Computed values

| crystal | space group | system | method | remark | result | observed |
|---|---|---|---|---|---|---|
| C15 LaRh2 | Fd-3m | - | LAK | - | magnetic moment 0.00 μB per atom | - |
| Cr1 O4 Pb1 | P21/c | r2SCAN-optimized structure | PBE0 | - | theoretical bandgap 3.56 eV | band gap 2.3 eV |
| B2 YRh | Pm-3m | - | SCAN | - | lattice parameter along the a axis 3.403 Å | a = 3.41 Å (CsCl type, 298 K) |
| tetragonal LiLuF4 | - | - | HSE06+D3 | - | elastic stiffness coefficient c33 183 GPa; elastic stiffness coefficient c44 43.6 GPa; elastic stiffness coefficient c66 24.8 GPa | - |
| Cs2SnI6 double perovskite | - | - | r2SCAN+D4 | - | enthalpy of formation -1.07 eV/atom | - |
| monoclinic MgWO4 | - | - | vdW-DF-cx | - | isotropic shear modulus 65.6 GPa; isotropic modulus of elasticity E 170 GPa; isotropic Poisson ratio ν 0.298; elastic stiffness coefficient c11 214 GPa; elastic stiffness coefficient c12 97.3 GPa; elastic stiffness coefficient c13 97.6 GPa | - |
| hausmannite (Mn3O4) | - | - | r2SCAN+D3 | D3 may have made this false; the highest of several in any direction; with HSE06's ε∞ | LO phonon frequency at Γ 712 cm-1 | - |
| 1T-CrTe2 | - | - | optB88-vdW | - | lattice parameter along the a axis 3.839 Å; cell parameter along the c axis 6.147 Å | a = 3.79, c = 6.1 Å (1T, quoted from earlier experiment) |